First-principles data

With DFT (PBEsol), we obtain for Al2InSi3C3N3 (space group P31m) a longitudinal wave speed c_L in a polycrystal of 9.436 km s⁻¹, a v_t (polycrystal) of 5.568 km s⁻¹ and an elastic Debye temperature θ_D of 824.1 K.

Calculations on Bi incorporated on the Se sublattice (BiSe) in a sheet of NbWS₃Se (site fraction 1/6) with r2SCAN+SOC yield a mean density of states in a window of roughly ±0.4 eV centred on E_F of 0.383 states/eV per atom.

Calculations on the (110) surface of Al2CS (space group I-42d) (5.3 Å film) with HISS yield a VBM depth below vacuum of 5.87 eV.

With DFT (PBEsol), we obtain for the (100) surface plane of BaScAu (space group No. 129) (12.0 Å thick film) a specific surface energy of 0.80 J m⁻².

With DFT (PBEsol), we obtain for Sr₆Ag₆Zn₁₅Ga (space group No. 1) a mean density of states in a window of roughly ±0.4 eV centred on E_F of 0.452 states/eV per atom.

With HSE06+D3(BJ), we obtain for HfPt2Se4TeS (space group P1) a calculated E_gap of 0.84 eV.

With HSE12, we obtain for La₂WMoC₃ (space group No. 8) a mean density of states in a window of roughly ±0.4 eV centred on E_F of 0.285 states/eV per atom.

With r2SCAN meta-GGA, we obtain for the (100) surface plane of Ba₂Sr₃Pd (space group No. 71) (6.6 Å thick film) a mean density of states in a window of roughly ±0.2 eV centred on E_F of 1.159 states/eV per atom.

With r2SCAN+rVV10, we obtain for Sb incorporated on the As sublattice (SbAs) in gamma-SrRh₂As₂ (site fraction 1/10) an energy of substitution of 0.53 eV.

Calculations on I substituting for Te (3-fold site) in Cs2BaCd2Te4 (space group P-1) (1 in 12) with PET-OMat-S (machine-learned potential) yield an energy of substitution of 0.07 eV.

Calculations on S substituting for F (site 2 of 3) in FrY2F7 (space group Cmmm) (1 in 21) with HSE06 hybrid DFT yield a calculated maximum gap around the Fermi energy of 3.900 eV, a calculated energy of the lowest unoccupied state relative to the highest occupied state of 2.258 eV and a net spin magnetic moment per cell of 1 μ_B.

Calculations on YSbO₃ (space group No. 160) with MACE-MPA-0+D3(BJ) (machine-learned potential) yield an elastic Debye temperature θ_D of 308.5 K.

With r2SCAN meta-GGA, we obtain for the (110) surface of IrNiO4 (space group I41md) (6.6 Å film) (remark: doubtful) a specific surface energy of 1.82 J m⁻².

Calculations on a neutral Cu-on-Ag antisite (4-fold site) in La2Ag3CuAl4 (space group P-4m2) (40-atom cell, from the pure elements) with r2SCAN+SOC (remark: doubtful: it includes the strain energy of another functional's geometry) yield a formation enthalpy of -0.12 eV.

With r2SCAN meta-GGA, we obtain for the (100) surface plane of RuNi₈ (space group No. 139) (11.2 Å thick film) a specific surface energy of 2.46 J m⁻².

With DFT-LDA, we obtain for the (010) surface plane of MgGa₅ (space group No. 12) (8.0 Å thick film) a calculated E_gap of 0.00 eV.

With HSE06 hybrid DFT, we obtain for LiCaSn (space group No. 187) a mean density of states in a window of roughly ±0.2 eV centred on E_F of 0.281 states/eV per atom.

Calculations on the (001) surface plane of CaAs₂ (space group No. 62) (10.4 Å thick film) with r2SCAN meta-GGA yield a specific surface energy of 0.74 J m⁻².

Calculations on Hg substituting for Zn in CaScZn4 (space group F-43m) (1 in 16) with DFT (PBEsol) yield a mean density of states in a window of roughly ±0.4 eV centred on E_F of 0.567 states/eV per atom.

With optB88-vdW, we obtain for a neutral Ga-on-Pt antisite in Rh6PtGa (space group C2/m) (32-atom cell) a mean density of states in a window of roughly ±0.4 eV centred on E_F of 1.167 states/eV per atom.

Calculations on a neutral missing Se atom (VSe) (site 8 of 8) in ordered Cd₀.₈₇₅Zn₀.₁₂₅Se (space group No. 8) (32-site supercell, all Δμ = 0 relative to the elemental phases) with r2SCAN meta-GGA yield a formation enthalpy of 2.91 eV.

Calculations on Ni₃Sb (space group No. 139) with DFT (PBEsol) yield an average volume per atom of 12.5 Å^3/atom. When Ni3Sb (Pmmn) is measured, the volume is 13.02 Å³/atom (diffraction).

Calculations on Ca₂Co₂GeN (space group No. 71) with r2SCAN meta-GGA yield a mean density of states in a window of roughly ±0.4 eV centred on E_F of 0.508 states/eV per atom.

With DFT-LDA, we obtain for the (100) surface plane of Cs₂HgClBr₃ (space group No. 71) (10.9 Å thick film) a VBM depth below vacuum of 5.49 eV.